Simulation summary

Task: estimate the WC result for Ni3Ag3Sn2 (P-4m2, #115).
Answer: volume 15.4 Å³/atom

Q: What does DFT (PBE) give for Hf2ZrVO8 (Pmm2, #25) (in the Hf2ZrNbO8 lattice)?
A: The magnetic moment is 0.08 μB/atom.

Task: estimate the DFT (PBEsol) result for GeSi5N8 (Pm).
Answer: electron effective mass 0.47 m_e

Task: estimate the DFT (r2SCAN) result for NiCu3 (Pm-3m, #221).
Answer: volume 11.2 Å³/atom

Task: estimate the DFT (r2SCAN) result for LiGaBr4 (Cmmm).
Answer: hole mass (harmonic mean over directions) 1.098 m_e

Q: What does DFT (PBEsol) give for Hf3NiSi4 (Pm, #6) ((010) plane strained biaxially by +2.25%)?
A: The lattice constant a is 5.198 Å, the lattice constant b is 3.691 Å, the lattice constant c is 6.857 Å, the density is 9.080 g/cm³, the mean distance to the nearest neighbour is 2.475 Å and the shortest distance from Hf to its first shell of neighbours is 2.643 Å.

Q: What does PET-OMAD-S (machine-learned potential) give for AgPd6AuSn4 (C2/m, #12)?
A: The lowest optical phonon at the zone centre (negative if imaginary) is 29.42 cm⁻¹.

Task: estimate the PBE+D3(BJ) result for InTe (R3m).
Answer: volume 35.2 Å³/atom
Experimentally, InTe (Fm-3m) has a volume of 29.22 Å³/atom (diffraction).

Q: What does PBE+D3 give for SnSi3O8 (Imm2) (remark: doubtful: it includes the strain energy of another functional's geometry)?
A: The formation energy is -2.34 eV/atom.

Q: What does HSE06@PBE give for ordered W0.25Mo0.75Te2 (Pmm2, #25) (under uniaxial strain of +1% in the [100] direction, other dimensions fixed)?
A: The theoretical smallest direct gap is 1.274 eV.

Q: What does DFT (LDA) give for HgH2 (P42/mnm)?
A: The bulk modulus is 24 GPa.

Q: What does DFT (PBEsol) give for Mn3Fe5 (Cmm2, #35) (under +6.75% shear between [100] and [001])?
A: The mean distance to the nearest neighbour is 2.329 Å, the shortest distance from Mn to its first shell of neighbours is 2.285 Å and the longest distance from Mn to its first shell of neighbours is 2.510 Å.

Q: What does PET-OMat-S (machine-learned potential) give for LiAgNi2O4 (P2/m, #10)?
A: The lowest optical phonon at the zone centre (negative if imaginary) is 50.00 cm⁻¹.

Q: What does SevenNet-0 (machine-learned potential) give for Ag11CuSn4 (Pm, #6)?
A: The formation energy is -0.02 eV/atom.

Q: What does GW (G₀W₀@PBE) give for Ba2ZrTiO6 (P4/mmm)?
A: The theoretical smallest direct gap is 3.775 eV.

Q: What does DFT (PBEsol) give for PtSi (Pm-3m, #221) (P = 1.5 GPa)?
A: The volume is 14.1 Å³/atom.
Experiment gives PtSi (Pnma) at ambient pressure a volume of 14.95 Å³/atom (diffraction).

Q: What does DFT (LDA) give for WCl6 (Im-3m, #229) (remark: doubtful: it includes the strain energy of another functional's geometry)?
A: The formation energy is -1.02 eV/atom.
Experiment gives WCl6 (R-3) a formation enthalpy of -602.5 kJ/mol (298 K).

Task: estimate the SevenNet-l3i5 (machine-learned potential) result for Pt3PdZn4 (Pmm2, #25) ((001) plane strained biaxially by +1.5%).
Answer: energy relative to the unstrained cell 1.840 meV/atom and mean in-plane stress, positive in tension 1.279 GPa

Task: estimate the PBE0@PBE result for monoclinic ZrO2 (P2_1/c, #14).
Answer: theoretical smallest direct gap 6.369 eV
When it is measured, the smallest direct gap is 5.3 eV (monoclinic, electron energy loss spectroscopy).

Q: What does DFT (PBEsol) give for ordered Sn0.2Si0.8C (R3m, #160)?
A: The theoretical smallest direct gap is 2.597 eV.

Q: What does PET-OMAD-S (machine-learned potential) give for PdSe (Fm-3m, #225)?
A: The energy relative to the P42/m structure is 57.47 meV/atom.

Task: estimate the DFT (LDA) result for ordered NiSi0.125Ge0.875 (Pm, #6) ((001) in-plane biaxial strain of +2.4%, no out-of-plane cell relaxation) (remark: doubtful: the average over energy may be far from the value at the Fermi level itself, and can even change the other way).
Answer: density of states within about 0.4 eV of the Fermi level 0.319 states/eV per atom

Task: estimate the PET-MAD-S 1.6 (machine-learned potential) result for SrMg2Tl (P4/mmm, #123) (remark: doubtful: it relaxed to a cell whose proportions differ from the given one's by over 8%; without LO-TO splitting).
Answer: highest zone-center phonon 198 cm-1

Q: What does GFN1-xTB (tight binding) give for wurtzite GaN (P6_3mc, #186) (P = 9 GPa)?
A: The volume is 12.0 Å³/atom.
In experiments on GaN (P63mc) at ambient pressure, the volume is 11.52 Å³/atom (diffraction).

Task: estimate the DFT (PBE) result for Hf2TiGeSi4 (Pm, #6) (uniaxial [010] strain of -1.2%).
Answer: longest distance from Hf to its first shell of neighbours 3.107 Å and mean transverse strain 0.390 %

Task: estimate the WC result for YTaO4 (P-4m2) (remark: doubtful: it includes the strain energy of another functional's geometry).
Answer: formation energy -3.25 eV/atom
In experiments on YTaO4 (M' monoclinic, P2/c), the formation enthalpy is -2067 kJ/mol (powder, 298 K, oxide melt solution calorimetry with literature oxide enthalpies).

Q: What does DFT (PBE) give for TiVO3 (R-3) (+1% biaxial strain in the (0001) plane) (remark: not the ground state; doubtful: the cell may not be fully relaxed)?
A: The mean distance to the nearest neighbour is 1.990 Å, the shortest distance from Ti to its first shell of neighbours is 1.978 Å and the longest distance from Ti to its first shell of neighbours is 2.098 Å.

Task: estimate the SevenNet-0 (machine-learned potential) result for Mn3PtNi2Sb3 (P3m1, #156).
Answer: lowest optical phonon at the zone centre (negative if imaginary) 41.80 cm⁻¹

Task: estimate the WC result for Ga5AlN6 (Cm, #8) (remark: doubtful: it includes the strain energy of another functional's geometry).
Answer: formation energy -0.66 eV/atom

Q: What does DFT (r2SCAN) give for SrFeO2 (P4/mmm)?
A: The magnetic moment is 1.00 μB/atom.

Q: What does SevenNet-0 (machine-learned potential) give for HfTi2ZrO8 (Pmm2, #25) (under +1.8% shear between [010] and [001])?
A: The energy relative to the unstrained cell is 0.367 meV/atom and the shear stress is 0.539 GPa.

Q: What does DFT (PBEsol) give for In2Ga2SiO8 (C2/m)?
A: The theoretical smallest direct gap is 1.751 eV.